{"compound": "Bi1 Ca1 P1 Sr2", "space_group": "P4/mmm, no. 123", "method": "PET-OMAD-S (machine-learned potential)", "formation enthalpy [eV atom⁻¹]": -0.95}
{"compound": "Co1 Ga5 La1", "space_group": "P4/mmm, no. 123", "method": "DFT-LDA", "D(E) averaged from about 0.2 eV below to about 0.2 eV above E_F [states/eV per atom]": 0.365}
{"compound": "Al4 N3 P1", "space_group": "Cm, no. 8", "method": "HSE", "computed band gap E_g [eV]": 1.24}
{"compound": "Ag1 O7 Sc1 V2", "space_group": "C2, no. 5", "method": "HSE", "lattice constant a [angstrom]": 7.324, "b lattice parameter [angstrom]": 8.653, "cell length c [angstrom]": 4.945, "ρ [g cm⁻³]": 3.998, "mean NN distance [angstrom]": 1.788, "conventional unit cell angle β [°]": 103.6}
{"compound": "Fe7Co", "space_group": "I4/mmm", "method": "GGA-PBEsol", "lowest zone-center optical phonon frequency (negative if imaginary) [cm^-1]": 209.7}
{"compound": "La3 Mg4 Sr1", "space_group": "I4/mmm, no. 139", "method": "GGA-PBEsol", "D(E) averaged from about 0.4 eV below to about 0.4 eV above E_F [states/eV per atom]": 1.028, "energy relative to the P4/mmm ordering [meV atom⁻¹]": -4.775}
{"compound": "boron monoselenide (BSe)", "space_group": "P6_3/mmc, no. 194", "method": "r2SCAN+rVV10", "ρ [g cm⁻³]": 5.601, "mean NN distance [angstrom]": 2.373, "lattice constant a [angstrom]": 3.269, "cell length c [angstrom]": 5.752, "shortest B–X distance (X any atom) [angstrom]": 2.373}
{"compound": "Mg5 S1 Te5 Zn1", "space_group": "P3m1, no. 156", "method": "PET-OMAD-S (machine-learned potential)", "mean atomic volume [Å³ per atom]": 30.4}
{"compound": "Sc2TiO5", "space_group": "Cmcm", "method": "GGA-PBEsol", "hole effective mass (harmonic mean over directions) [m_e]": 1.372}
{"compound": "CuAl2S3I", "space_group": "Cm", "system": "+4.5% uniaxial strain along [100]", "method": "HSE", "computed smallest direct gap [eV]": 2.758, "strain energy E_s [meV atom⁻¹]": 10.59, "σ (uniaxial, tension positive) [GPa]": 3.294}
{"compound": "Bi2 Li1 O6 Ru1", "space_group": "R3, no. 146", "method": "AM05", "remark": "not the ground state", "largest atomic spin magnetic moment [μ_B]": 1.168}
{"compound": "Fe1 Ge2 Mn1", "space_group": "Cmmm, no. 65", "method": "GGA-PBEsol", "D(E) averaged from about 0.4 eV below to about 0.4 eV above E_F [states/eV per atom]": 0.832, "spin polarization around the Fermi energy [%]": -30.16, "largest atomic spin magnetic moment [μ_B]": 0.732, "ΔE relative to the P4/mmm ordered structure (67% unlike pairs) [meV atom⁻¹]": 1.800}
{"compound": "As2 Ba3 Sb1", "space_group": "P-62m, no. 189", "system": "-3.6% (10-10) biaxial strain, out-of-plane dimension fixed", "method": "GGA-PBEsol", "average in-plane stress (tensile positive) [GPa]": -3.133}
{"compound": "Ge1 O2 Pb6 Si1", "space_group": "P4/mmm, no. 123", "method": "HSE", "remark": "doubtful", "D(E) averaged from about 0.2 eV below to about 0.2 eV above E_F [states/eV per atom]": 0.155}
{"compound": "Ta5C3P2", "space_group": "R-3m", "method": "vdW-DF3-opt1", "D(E) averaged from about 0.2 eV below to about 0.2 eV above E_F [states/eV per atom]": 0.281}
{"compound": "Ag2 Au1 Cu5 In6 Sn2", "space_group": "Fmm2, no. 42", "system": "+1.2% (010) biaxial strain", "method": "PET-OMAD-S (machine-learned potential)", "mean atomic volume [Å³ per atom]": 18.8}
{"compound": "SiCP2", "space_group": "P21", "method": "GGA-PBEsol", "mean atomic volume [Å³ per atom]": 13.9}
{"compound": "As3 Mn1 Pt4 Y2", "space_group": "P-4m2, no. 115", "system": "in the Y2MnNi4As3 lattice", "method": "PBEsol+DMFT", "maximum PM-phase persistent d-shell moment [μ_B]": 3.122, "instantaneous d-shell moment (maximum over sites) [μ_B]": 3.355}
{"compound": "Fe3B", "space_group": "Pnma", "system": "+1% biaxial strain in the (010) plane", "method": "GGA-PBEsol", "computed band gap E_g [eV]": 0.00}
{"compound": "Ni2 P2 U1", "space_group": "I4/mmm, no. 139", "method": "GGA-PBEsol", "remark": "doubtful: the average over energy may be far from the value at the Fermi level itself, and can even change the other way", "D(E) averaged from about 0.2 eV below to about 0.2 eV above E_F [states/eV per atom]": 1.308}
{"compound": "K3 O4 Sb1", "space_group": "Imm2, no. 44", "method": "HSE", "computed smallest direct gap [eV]": 3.910, "hole effective mass (harmonic mean over directions) [m_e]": 3.378}
{"compound": "Nb2 Ru1 Ti3", "space_group": "P6_3/mmc, no. 194", "method": "GGA-PBEsol", "D(E) averaged from about 0.4 eV below to about 0.4 eV above E_F [states/eV per atom]": 0.810, "shear modulus (VRH average) [GPa]": 71.51, "VRH Young's modulus [GPa]": 188.6, "single-crystal elastic constant C11 [GPa]": 266.5, "single-crystal elastic constant C12 [GPa]": 104.5, "single-crystal elastic constant C13 [GPa]": 134.8}
{"compound": "CsAu", "space_group": "Pm-3m", "method": "rSCAN", "mean atomic volume [Å³ per atom]": 39.2, "lab value": "volume = 38.71 Å³/atom (diffraction)"}
{"compound": "Sc4 Se3 Te3", "space_group": "R-3m, no. 166", "method": "rev-vdW-DF2", "formation enthalpy [eV atom⁻¹]": -1.43}